MgSc6SnN8 (P-42m), neutral N vacancy (next to 3 Sc and 1 Sn), 32-atom cell | HSE06 | mean outward relaxation of the nearest neighbours around the defect 0.002 Å | displacement d_max of the most displaced host atom 0.118 Å
Y3N2 (R-3m), (11-20) surface, 3.5 Å film | HSE03 | calculated electronic band gap 0.00 eV
Ti8Ir2Ga (C2/m), (110) surface, 8.2 Å film | r2SCAN-L | work function Φ 3.41 eV
Sr2ZnGa3Al4 (#115), Hg_Ga (4-fold site), sublattice concentration 1/12 | r2SCAN | lattice parameter a 4.368 Å | lattice parameter c 11.07 Å | mean dopant-site bond length (CN = 4) 2.650 Å | atomic volume change ΔΩ/Ω_0 0.677 %
CaRuRhC2 (I-4m2), (100) surface, 14.8 Å film | SOGGA | density of states within about 0.2 eV of the Fermi energy 0.381 states/eV per atom
CuFeCl3Br (P1), neutral Cl vacancy (site 3 of 3), 24-atom cell, from the pure elements | PBEsol | energy of formation 2.02 eV
La4YSe5 (#139), Cl_Se (next to 6 La), sublattice concentration 1/25 | mBEEF | density of states within about 0.4 eV of the Fermi energy 0.598 states/eV per atom
LaCuAlSi2 (#119), neutral La_Al, 25-atom simulation cell, with respect to the elemental phases | r2SCAN | energy of formation 1.75 eV
ZrV4Ru5 (#123), (110) facet, film thickness 6.3 Å | r2SCAN+D3(BJ) | calculated electronic band gap 0.00 eV
Ti2TlC (#194), B_C, sublattice concentration 1/8 | SG4 | energy of substitution 1.21 eV
BaH2At (Cm), neutral At vacancy (7-fold site), 32-atom cell | PBEsol | net magnetic moment of the simulation cell (spin only) 1 μB | maximum local spin moment 0.024 μB
MgZr4Cu (P4/mmm) | PBEsol (remark: without LO-TO splitting) | ω_max(Γ) 226 cm-1
KAuCdS2 (#13) | PBEsol | bulk modulus K 24 GPa
GeSiN2O (#7), P_N (site 1 of 4), sublattice concentration 1/16 | HSE06 | lattice parameter a 5.167 Å | unit-cell parameter b 8.286 Å | lattice parameter c 5.667 Å | mean dopant-site bond length (CN = 3) 2.165 Å | atomic volume change ΔΩ/Ω_0 3.376 %
VMn3Te8, neutral vanadium antisite on the tellurium site (next to 3 Mn) in a sheet, 36-atom simulation cell, with respect to the elemental phases | r2SCAN | energy of formation 2.19 eV
Ir4NbSn7 (#227), large pair separation | revTPSS (remark: doubtful) | density of states within about 0.4 eV of the Fermi energy 0.426 states/eV per atom
NbWMo, (110) slab, ~8 Å thick ({10-10} of the parent hexagonal lattice), outermost W replaced by Al | optB88-vdW | calculated electronic band gap 0.00 eV
ordered Mg0.2Zn0.8Rh (#123), (110) facet, film thickness 4.2 Å | HSE06 | work function Φ 4.58 eV
cadmium chloride (CdCl2) (#166), two-dimensional crystal, 2 layers thick | rev-vdW-DF2 | IP 8.12 eV
MgHf5N6 (#12), (010) facet, film thickness 14.2 Å | PBEsol | E_surf 3.40 J m⁻²
ScZnRhO4 (#74), Pb_Rh, sublattice concentration 1/4 | TM (remark: doubtful: it includes the strain energy of another functional's geometry) | energy of substitution 0.62 eV
HfSSe (#12) | rVV10 | volume per atom 24.3 Å³/atom
CuZn2Al, (100) slab, ~9 Å thick, indexed on the ordered crystal's axes, outermost Al replaced by Au | LDA | work function Φ 5.03 eV
FeCoPBr (#25), two-dimensional crystal, 4 layers thick | rev-vdW-DF2 | energy of cleavage 0.52 J m⁻²
Ba2AgGa3 (Fmmm), Rb substituting for Ba (next to 2 Ag and 10 Ga), 1 in 8 | r2SCAN | lattice parameter a 9.072 Å | unit-cell parameter b 9.945 Å | lattice parameter c 15.66 Å | mean dopant-site bond length (CN = 12) 3.635 Å | atomic volume change ΔΩ/Ω_0 0.656 %
VSn2 (I4/mcm), (101) surface, 4.1 Å film | HSEsol (remark: doubtful) | work function Φ 4.20 eV
Cs2PbCl2Br2 (#139), (100) facet, film thickness 5.6 Å | HSE06 | E_surf 0.09 J m⁻²
K4AuBr2Cl (#10) | rVV10 (remark: doubtful: it includes the strain energy of another functional's geometry) | ΔH_f -1.61 eV per atom
VZn3Ga3 (#166), Al_Zn, sublattice concentration 1/12 | PBEsol | energy of substitution 0.06 eV
Ta3W4Mo (P4/mmm), (110) surface, 9.0 Å film | HSE06 (remark: doubtful) | density of states within about 0.2 eV of the Fermi energy 0.482 states/eV per atom
NpAsS (#129) | LDA | volume per atom 18.7 Å³/atom
wolframite indium niobate | PBEsol | volume per atom 12.0 Å³/atom; vs experimental value: volume 11.96 Å³/atom (diffraction)